DFT results

PBE run on orthorhombic vanadium tungsten oxide (VWO₄) [Cmmm], with the lattice vectors of NbWO₄ finished: density of states within about 0.2 eV of the Fermi level = 0.387 states/eV per atom, spin polarisation near the Fermi level = 54.44 %, largest spin moment on one atom = 1.998 μB
rVV10 run on monoclinic tungsten molybdenum oxide (WMo₃O₁₂) [Pm], uniaxial [100] strain of +2% finished: lattice constant a = 3.985 Å, lattice constant b = 3.719 Å, lattice constant c = 14.03 Å, density = 5.301 g/cm³, mean distance to the nearest neighbour = 1.782 Å, shortest distance from O to its first shell of neighbours = 1.689 Å
PET-OMAD-S (machine-learned potential) run on BeO [F-43m] finished: bulk modulus = 209 GPa [expt.: BeO (wurtzite (B4), P63mc): bulk modulus = 249 GPa (300 K, ultrasonic)]
r2SCAN run on fluorite-type cobalt disilicide [Fm3̄m], under biaxial strain of -2.25% in the (110) plane finished: volume = 12.3 Å³ per atom [expt.: unstrained CoSi2 (Fm-3m): volume = 12.87 Å³/atom (diffraction)]
PET-OMat-S (machine-learned potential) run on RhCo3Ni4Al8 [P4/mmm] (remark: without LO-TO splitting) finished: highest zone-center phonon frequency = 373 cm⁻¹
PET-OMat-S (machine-learned potential) run on rhombohedral Mo₃Cr₃Pb₂ intermetallic [R32] finished: lowest optical phonon at the zone centre (negative if imaginary) = 65.78 cm⁻¹
PBE run on BaPbZrNbO6 [Pmm2] finished: density of states within about 0.2 eV of the Fermi level = 0.310 states/eV per atom
MACE-MPA-0+D3(BJ) (machine-learned potential) run on GaAlSe3 [R32] finished: volume = 20.7 Å³ per atom
PBE run on hexagonal zirconium niobium oxide (ZrNbO₂) [P6̄], with the lattice vectors of ZrWO₂ finished: density of states within about 0.4 eV of the Fermi level = 0.460 states/eV per atom
PBEsol run on Ga5AlP6 [C222], +1.2% biaxial strain in the (001) plane finished: volume = 20.4 Å³ per atom
LAK run on trigonal Fe3 Ge1 Mn6 Si2 [P3̄m1], under biaxial strain of -0.75% in the (0001) plane finished: net magnetic moment = 1.98 μB per atom
PBEsol run on tetragonal cesium barium tin iodide (Cs₂BaSnI₆) [P4/m], under biaxial strain of +0.5% in the (001) plane finished: volume = 50.2 Å³ per atom
PBEsol run on sigma-Ta2Al [P42/mnm], +1% uniaxial strain along [110], other dimensions held finished: calculated band gap = 0.00 eV [expt.: unstrained Ta2Al (P42/mnm): band gap = 0 eV (metallic, no gap)]
rVV10 run on monoclinic Br2 S1 Si1 [C2/m] finished: density = 3.439 g/cm³, mean distance to the nearest neighbour = 2.279 Å, lattice constant a = 14.74 Å, lattice constant b = 3.327 Å, lattice constant c = 9.804 Å, β of the conventional cell = 117.9 ° [expt.: Br2 S1 Si1 (phase not stated): density = 2.945 g/cm³ (orthorhombic, X-ray density)]
PBEsol run on cubic platinum silicide (Pt₃Si₇) [Im3̄m] finished: density of states within about 0.4 eV of the Fermi level = 0.300 states/eV per atom
PBEsol run on cubic strontium gallium tantalate (Sr₂GaTaO₆) [Fm3̄m], under biaxial strain of +3% in the (110) plane finished: energy relative to the unstrained cell = 21.19 meV/atom, mean in-plane stress, positive in tension = 9.030 GPa